DFT-HSE06 gives Cl substituting for F (4-fold site) in NaF3 (R-3m) (1 in 24) a theoretical max. energy gap near E_F of 2.740 eV and a theoretical HOMO-LUMO gap of 2.740 eV.
DFT-HSE06 predicts that a neutral selenium vacancy in Li₂HgSiSe₄ (I4̄2m) (32-site supercell) has a theoretical max. energy gap near E_F of 1.786 eV and a theoretical HOMO-LUMO gap of 1.786 eV.
Experiment gives Cs2P2MnSe6 (P21/c) a band gap of 2.19 eV (powder, 295 K, diffuse reflectance). mTASK predicts that Cs2P2MnSe6 (P21/c) has a theoretical max. energy gap near E_F of 3.007 eV and a theoretical HOMO-LUMO gap of 3.007 eV.
HISS predicts that lead incorporated on the silicon sublattice (site 2 of 2) in Ti₄Pt₄GeSi₃ (I4̄2m) (site fraction 1/6) has a theoretical max. energy gap near E_F of 1.704 eV and a theoretical HOMO-LUMO gap of 1.704 eV.
DFT-HSE06 gives hafnium incorporated on the vanadium sublattice in Ag₃VSe₄ (Pmn2₁) (site fraction 1/4) a theoretical max. energy gap near E_F of 1.092 eV and a theoretical HOMO-LUMO gap of 0.000 eV.
HISS predicts that NaSrCuF₆ (P312) (remark: doubtful) has a theoretical max. energy gap near E_F of 5.077 eV.
r²SCANh gives a neutral lanthanum vacancy in La₂NiGeO₆ (C2/m) (30-site supercell) (remark: not the ground state) a theoretical max. energy gap near E_F of 0.589 eV, a theoretical HOMO-LUMO gap of 0.589 eV, a net spin magnetic moment per cell of 3 μ_B and a maximum site-projected spin moment of 1.120 μ_B.
DFT (LDA) predicts that aluminum incorporated on the zinc sublattice (site 2 of 4) in MgHgZn₄Te₆ (P3m1) (x_Al = 6.25%) has a theoretical max. energy gap near E_F of 0.492 eV and a theoretical HOMO-LUMO gap of 0.000 eV.
DFT-r2SCAN predicts that tin incorporated on the cobalt sublattice in double perovskite Sr₂CoNbO₆ (Fm3̄m) (site fraction 1/4) (remark: doubtful: the cells may be in different spin or electronic states, so their differences needn't come from the stated change) has a theoretical max. energy gap near E_F of 0.782 eV.
mTASK gives Ba₄SeTe₃ (Cmmm) a theoretical max. energy gap near E_F of 3.481 eV and a theoretical HOMO-LUMO gap of 3.481 eV.
DFT (LDA) gives molybdenum incorporated on the technetium sublattice in LiCa₂TcH₆ (Fm3̄m) (site fraction 1/4) a theoretical max. energy gap near E_F of 1.346 eV and a theoretical HOMO-LUMO gap of 0.000 eV.
In experiments on Ba2Cu2Cd2S5 (C2/m), the band gap is 2.21 eV (UV-vis diffuse reflectance). DFT-HSE06 gives Ba₂Cu₂Cd₂S₅ (C2/m) a theoretical max. energy gap near E_F of 2.220 eV and a theoretical HOMO-LUMO gap of 2.220 eV.
SCAN gives the neutral zinc self-interstitial in Be₃ZnS₂Se₂ (Cmm2) (32-site supercell) a theoretical max. energy gap near E_F of 1.560 eV and a theoretical HOMO-LUMO gap of 1.560 eV.
HISS gives a neutral sulfur vacancy (site 1 of 4) in a sheet of Hf₃PtS₈ (36-site supercell) a theoretical max. energy gap near E_F of 1.037 eV and a theoretical HOMO-LUMO gap of 1.037 eV.
DFT-HSE06 predicts that Se substituting for N (4-fold site) in Hf2N2O (P21/m) (1 in 16) has a theoretical max. energy gap near E_F of 1.963 eV and a theoretical HOMO-LUMO gap of 0.000 eV.
PBEsol+D3 gives bismuth incorporated on the tellurium sublattice in K₂SnSeTe (P2₁/m) (x_Bi = 12.5%) a theoretical max. energy gap near E_F of 0.738 eV and a theoretical HOMO-LUMO gap of 0.000 eV.
DFT (LDA) gives a neutral Y vacancy (site 4 of 4) in Y6ScInN8 (P2/m) (32-atom cell) a theoretical max. energy gap near E_F of 0.827 eV and a theoretical HOMO-LUMO gap of 0.000 eV.
Measurements on undoped GaP (cubic, F-43m) find a band gap of 2.26 eV (300 K). HISS predicts that sodium incorporated on the gallium sublattice in GaP (x_Na = 25%) has a theoretical max. energy gap near E_F of 1.721 eV and a theoretical HOMO-LUMO gap of 1.721 eV.
DFT-r2SCAN predicts that a neutral phosphorus vacancy (site 3 of 8) in In₃GaAl₄P₈ (Pm) (32-site supercell) has a theoretical max. energy gap near E_F of 0.782 eV and a theoretical HOMO-LUMO gap of 0.000 eV.
DFT-PBEsol predicts that rhenium incorporated on the indium sublattice in orthorhombic LaInO₃ (Pnma) (x_Re = 25%) has a theoretical max. energy gap near E_F of 2.119 eV and a theoretical HOMO-LUMO gap of 0.244 eV.
HISS predicts that AgZn₂AlSe₄ (I4̄2m) has a theoretical max. energy gap near E_F of 2.659 eV and a theoretical HOMO-LUMO gap of 2.659 eV.
In the lab, GaAs (zincblende, F-43m) shows a band gap of 1.42 eV (300 K, spectroscopic ellipsometry). HSEsol predicts that wurtzite GaAs has a theoretical max. energy gap near E_F of 1.419 eV and a theoretical HOMO-LUMO gap of 1.419 eV.
DD-RSH-CAM predicts that a neutral iodine vacancy (next to 3 K, 2 Na and 1 Tl) in K₂NaTlI₄ (P2/m) (32-site supercell) has a theoretical max. energy gap near E_F of 2.940 eV, a theoretical HOMO-LUMO gap of 1.740 eV, a net spin magnetic moment per cell of 1 μ_B and a maximum site-projected spin moment of 0.122 μ_B.
DFT-HSE06 predicts that Al substituting for Mg in MgCdS2 (P-4m2) (1 in 8) has a theoretical max. energy gap near E_F of 2.726 eV and a theoretical HOMO-LUMO gap of 0.000 eV.
DFT-r2SCAN gives the neutral sulfur self-interstitial in MgHgS₂ (R3̄m) (28-site supercell) a theoretical max. energy gap near E_F of 1.440 eV and a theoretical HOMO-LUMO gap of 1.440 eV.
DFT-HSE06 gives arsenic incorporated on the selenium sublattice (site 1 of 4) in Sn₃Ge₅Se₅Te₃ (Cm) (site fraction 1/10) a theoretical max. energy gap near E_F of 0.901 eV and a theoretical HOMO-LUMO gap of 0.000 eV.
PBEsol0 gives the neutral selenium self-interstitial in Cd₄HgS₂Se₃ (Cm) (30-site supercell) a theoretical max. energy gap near E_F of 1.924 eV and a theoretical HOMO-LUMO gap of 1.924 eV.
DFT-r2SCAN gives a neutral tin vacancy in Rb₂SnSb₂ (Ibam) (30-site supercell) a theoretical max. energy gap near E_F of 0.584 eV and a theoretical HOMO-LUMO gap of 0.584 eV.
As measured, undoped CdSnO3 (Pnma) has an optical gap of 3.0 eV (at an unstated temperature). DFT-HSE06 gives selenium incorporated on the oxygen sublattice (3-fold site) in orthorhombic CdSnO₃ (x_Se = 8.33%) a theoretical max. energy gap near E_F of 1.445 eV and a theoretical HOMO-LUMO gap of 1.445 eV.
DD-r²SCANH gives iodine incorporated on the bromine sublattice in Rb₂CdCl₂Br₂ (I4/mmm) (site fraction 1/10) a theoretical max. energy gap near E_F of 5.584 eV and a theoretical HOMO-LUMO gap of 5.584 eV.
HSE03 gives In substituting for Cd (site 4 of 4) in Cd2ZnS2Te (P3m1) (6.25% In) (remark: doubtful) a theoretical max. energy gap near E_F of 0.653 eV.
DFT-r2SCAN gives a neutral nitrogen vacancy (site 5 of 8) in Ga₂AlB₅N₈ (Pm) (32-site supercell) (remark: doubtful) a theoretical max. energy gap near E_F of 1.412 eV.